Computed values

crystal; symmetry; case; theory; computed Eg [eV]; lab value
cubic CdTe; -; +2.4% (001) biaxial strain; PBE0; 1.94; unstrained CdTe (zincblende, F-43m): band gap = 1.56 eV (300 K)
ZnLiPS4; I-4, #82; under 3 GPa; HSE; 3.64; ZnLiPS4 (I-4) at ambient pressure: optical gap = 3.38 eV (at an unstated temperature)
SnNi2Lu; Fm-3m, #225; with the lattice vectors of LuPd2Sn; GGA-PBEsol; 0.00; -
AlSc2N3; I4/mmm, #139; +3% strain applied along the [001] axis; LDA; 0.18; -
3C-SiC; F-43m, #216; under 2 GPa; GW (G0W0@PBE); 2.22; SiC (3C, F-43m) at ambient pressure: band gap = 2.39 eV
zinc-blende AlSb; -; -; GW (G0W0@PBE); 1.71; band gap = 1.65 eV (300 K)
ordered HgSe0.75S0.25; P-43m, #215; -; PBE0; 0.00; -
wurtzite GaN; P63mc; -1.5% biaxial strain in the (0001) plane; GGA-PBE; 2.00; unstrained GaN (wurtzite, P63mc): band gap = 3.4 eV (optical)
TaHfC2; P4/nmm, #129; -; WC; 0.00; -
LiH; Fm-3m; -; PBE+D3(BJ); 3.13; -
AlGa2P3; P3m1, #156; -; HSE; 2.27; -
BN; F-43m, #216; -; GW (G0W0@PBE); 6.13; band gap = 6.0 eV (cubic (zincblende), indirect)
cubic BiK3; -; with the lattice vectors of K3Sb; HSE06@PBE; 0.91; -
zinc-blende BP; F-43m; -; GW (G0W0@PBE); 1.91; band gap = 2.0 eV (zinc blende)
alpha-alane (AlH3); -; under 1.5 GPa; GW (G0W0@PBE); 4.64; AlH3 (R-3c) at ambient pressure: optical gap = 3.72 eV (powder, UV-vis diffuse reflectance absorption edge)
NiB; Cmcm; -; GGA-PBE; 0.00; band gap = 0 eV (metallic, no gap)
B1 KI; -; under 3 GPa; HSE06@PBE; 5.37; KI (rocksalt, Fm-3m) at ambient pressure: band gap = 6.0 eV
Al2BAs3; I-4m2; -1.5% biaxial strain in the (110) plane, other dimensions held; PBEsol+D3(BJ); 0.69; -
hexagonal close-packed Lu; -; +2% strain along [0001], no Poisson relaxation; GGA-PBEsol; 0.00; unstrained Lu (P63/mmc): band gap = 0 eV (a metal, no gap)
Al3AsSb2; P3m1, #156; +3% strain applied along the [0001] axis; WC; 0.28; -
calcite-type CdCO3; -; -; r2SCAN+D3(BJ); 3.42; -
Al3PSb2; I-4m2, #119; applied [001]–[100] shear of +1.12%; revPBE+D3(BJ); 0.91; -
AgRb3Cl4; Pm-3m, #221; -; PBE0@PBE; 4.19; -
α-Ti; P63/mmc; -1.2% biaxial strain in the (0001) plane; r²SCAN; 0.00; unstrained Ti (P63/mmc): band gap = 0 eV (a metal, no gap)
zinc-blende AlAs; -; +0.8% strain applied along the [001] axis; GGA-PBEsol; 1.31; unstrained AlAs (F-43m): band gap = 2.2 eV (0 K)
ordered ZnS0.5Se0.5; P3m1, #156; -0.5% (0001) biaxial strain; HSE06@PBE; 2.65; -
GeSi5; I-4m2, #119; -; SCAN; 0.77; -
TiSiN; I4_1md, #109; -; PW91; 0.00; -
perovskite TaKO3; -; -1.2% (001) biaxial strain; HSE06@PBE; 3.96; unstrained TaKO3 (perovskite, cubic, Pm-3m): band gap = 3.65 eV (77 K, second of two analyses, Faraday effect)
cubic SrF2; -; -; SCAN; 7.56; -
B1 KF; -; +1% (001) biaxial strain; GW (G0W0@LDA); 10.08; unstrained KF (Fm-3m): optical gap = 9.8 eV (lowest absorption peak)
ScNaK2F6; Fm-3m, #225; with the lattice vectors of K2NaAlF6; optB88-vdW; 7.44; -